DFT results

formula  space group  measured  functional  remark  net moment [μB/atom]
Mn₃Co₄Si  I4/mmm, #139  -  DFT (r2SCAN)  -  1.62
IrAl3  P63/mmc  -  DFT (r2SCAN)  -  0.00
Y₁₅IrSi₁₆  Cmm2, #35  -  DFT (r2SCAN)  -  0.00
K2Nb3Cl9  C2/m  -  r2SCAN+rVV10  -  0.00
Th₂RuAl₃  P6₃/mmc, #194  -  DFT (r2SCAN)  -  0.00
Tb₂Ir₂Hg  Immm, #71  -  DFT (r2SCAN)  4f moments left out  0.00
BaNbO2N  P4/mmm  -  r2SCAN+rVV10  -  0.00
Ag2CuFeO4  P2/m  -  r2SCAN+U  -  0.00
La4B6O15  C2/c  -  DFT (LDA)  -  0.00
CuBe₄Al  F4̄3m, #216  -  DFT (r2SCAN)  -  0.00
Ag₄MnIr₃(SO₄)₈  P1̄, #2  -  r2SCANh  the magnetic order is undecided  0.08
Gd₃AlO  Pm3̄m, #221  -  r2SCAN+rVV10  -  0.00
Sc₂Mo  P4/nmm, #129  -  DFT (r2SCAN)  the magnetic order is undecided  0.21
Heusler Co₂MnGa  Fm3̄m, #225  saturation moment per atom 1.035 μB (5 K, magnetometry)  DFT (r2SCAN)  -  1.10
In₂GeSe  I4̄2d, #122  -  hybrid DFT (HSE06)  -  0.00
Tl2Cu2SnS4  Fmm2  -  r2SCAN+rVV10  -  0.00
CaCu₆Ge₂  P4/mmm, #123  -  DFT (r2SCAN)  -  0.00
langasite-type La₃Ga₅SnO₁₄  -  -  DFT (r2SCAN)  -  0.00
MnCo2Ga8  P4/mmm  -  DFT (r2SCAN)  -  0.07
BaAg₂Ge₂  I4/mmm, #139  -  DFT (r2SCAN)  -  0.00
CuIn₂S₃I  P1, #1  -  hybrid DFT (HSE06)  -  0.00
Na5Ag3S4  Pccm  -  DFT (r2SCAN)  -  0.00
La2NiRh2  Cmce  -  DFT (r2SCAN)  -  0.00
Zn2Ti3O8  P4332  -  hybrid DFT (HSE06)  -  0.00